DFT results

Crystal & Space group & Case & Functional & Volume per atom [Å^3/atom] & experiment \\
\hline
Rb₂TlKH₄ & No. 65 & - & PBEsol & 22.6 & - \\
Nb8Au & I4/mmm & - & r²SCAN & 17.9 & - \\
Mg2CoZn3 & R-3m & - & r2SCAN-L & 14.9 & - \\
Zn₂Al & No. 164 & - & r²SCAN & 15.0 & - \\
TaNb2W2Mo & Cmmm & - & PET-OMAD-S (machine-learned potential) & 16.4 & - \\
Nb₄VCrMn₆ & No. 139 & - & r²SCAN & 13.2 & - \\
Hf₃C₂F & No. 164 & - & r2SCAN-L & 13.2 & - \\
Cu3Au-type Pt₃In & - & uniaxial strain ε = +3.6% along [001] & LDA & 15.7 & unstrained Pt3In (Pm-3m): volume = 15.86 Å³/atom (diffraction) \\
ScPt₂Ga & No. 119 & - & HISS & 15.8 & - \\
LaBiRuAlO6 & R3 & at 12 GPa & rev-vdW-DF2 & 11.0 & - \\
ordered Hg₀.₅Zn₀.₅Se₀.₈₇₅S₀.₁₂₅ & No. 1 & - & MACE-MPA-0 (machine-learned potential) & 26.6 & - \\
AgBiOSe & No. 129 & -1.5% biaxial strain parallel to (110) & r²SCAN & 18.7 & - \\
LiGaS₂ & No. 122 & - & r²SCAN & 20.0 & LiGaS2 (Pna21): volume = 19.90 Å³/atom (diffraction) \\
Ca₂PF & No. 59 & +3% biaxial strain parallel to (001) & PBEsol+D3 & 20.9 & - \\
Sn₃PtS₇Te & No. 160 & - & MACE-MPA-0 (machine-learned potential) & 24.8 & - \\
PdIn2 & Fm-3m & - & MACE-MPA-0 (machine-learned potential) & 22.6 & - \\